According to DFT (PBEsol), a 2D sheet of ordered AlTe$_{0.5}$Se$_{0.5}$ has a computed bandgap energy of 1.8 eV.

At the r2SCAN meta-GGA level, RbP$_{3}$C$_{5}$ in No. 38 shows a computed bandgap energy of 0.0 eV.

According to HSE06 hybrid DFT, PbSn2C3 in P3m1 (remark: doubtful: the pseudopotential, basis or grid may have caused an error) has a computed bandgap energy of 1.7 eV.

At the r2SCAN meta-GGA level, HT-clinoenstatite MgSiO$_{3}$ shows a computed bandgap energy of 5.5 eV. In experiments on MgSiO3 (enstatite, Pbca), the band gap is 8.8 eV (300 K, normal-incidence specular reflectance).

At the DFT (PBE) level, ordered LiTa$_{0.5}$Nb$_{0.5}$O$_{3}$ in No. 107 (+1.5% (001) biaxial strain, out-of-plane dimension fixed) shows a computed bandgap energy of 1.8 eV.

According to DFT (PBE), CoCrSi2 in P21 has a computed bandgap energy of 0.0 eV.

At the HSE06@PBE level, KLaSn$_{2}$O$_{6}$ in No. 38 (-1% (010) biaxial strain) shows a computed bandgap energy of 2.9 eV.

According to HSE06@PBE, NaBiS$_{2}$ in No. 166 (-0.8% (0001) biaxial strain) has a computed bandgap energy of 2.2 eV. Experimentally, NaBiS2 (alloy, Fm-3m) has a band gap of 1.4 eV (nanostructure, optical absorption).

At the GW (G0W0@PBE) level, cubic LaAlO$_{3}$ in No. 221 shows a computed bandgap energy of 4.5 eV. Experimentally, LaAlO3 (R-3c) has a band gap of 5.6 eV (single crystal, optical measurement).

According to PBE0, ordered Si$_{0.5}$Ge$_{0.5}$ in No. 187 has a computed bandgap energy of 1.7 eV. When Si0.5Ge0.5 (alloy, amorphous) is measured, the optical gap is 1.43 eV (film, hydrogenated a-Si,Ge:H, about 50 at.% Ge, magnetron sputtered, Tauc plot).

At the HSE06 hybrid DFT level, ordered Sn$_{0.5}$Ge$_{0.25}$Si$_{0.25}$O$_{2}$ in No. 6 shows a computed bandgap energy of 3.5 eV.

According to HSE06 hybrid DFT, a 2D sheet of ordered W$_{0.5}$Mo$_{0.5}$S$_{2}$ (-0.75% in-plane uniaxial strain perpendicular to the shortest lattice vector) has a computed bandgap energy of 2.2 eV.

At the DFT-LDA level, GeSi11 in P-4m2 shows a computed bandgap energy of 0.5 eV.

According to DFT-LDA, ordered GeZr$_{0.5}$Ti$_{0.5}$O$_{3}$ in No. 99 has a computed bandgap energy of 1.4 eV.

At the r2SCAN meta-GGA level, ordered Hf$_{0.25}$Zr$_{0.25}$Ti$_{0.5}$O$_{2}$ in No. 8 ([010], [100] shear strain component = +3.38%) shows a computed bandgap energy of 3.3 eV.

At the HSE06@PBE level, KAu$_{3}$S$_{2}$ in No. 12 shows a computed bandgap energy of 2.0 eV.

According to DFT (PBE), ordered HgS$_{0.5}$Se$_{0.5}$ in No. 115 (uniaxially strained by +0.5% along [001]) has a computed bandgap energy of 0.0 eV.

At the HSE06@PBE level, ordered AlAs$_{0.5}$Sb$_{0.5}$ in No. 160 ([1$\bar{1}$00], [0001] shear strain component = +6.75%) shows a computed bandgap energy of 0.9 eV.

According to GW (G0W0@PBEsol), Mg2ZnO3 in P-3m1 (+3% biaxial strain in the (0001) plane) has a computed bandgap energy of 4.8 eV.

At the HSE06@PBE level, Ba₂LaRuO₆ in #2 (+1% [100] uniaxial strain) shows a computed bandgap energy of 2.2 eV.

According to LAK, monoclinic Cr$_{3}$Te$_{4}$ has a computed bandgap energy of 0.0 eV.

At the DFT (PBEsol) level, BiTaO4 in I41/a shows a computed bandgap energy of 3.2 eV. Experiment gives BiTaO4 (phase not stated) a band gap of 2.6 eV.

At the HSE06@PBE level, ordered CdS$_{0.5}$Se$_{0.5}$ in No. 24 (-1% (001) biaxial strain) (remark: doubtful: the k-mesh, or the interpolation on it, may be too coarse) shows a computed bandgap energy of 1.6 eV.

At the HSE06@PBE level, GeO$_{2}$ in No. 20 shows a computed bandgap energy of 5.4 eV. When GeO2 (rutile, P42/mnm) is measured, the band gap is 4.68 eV.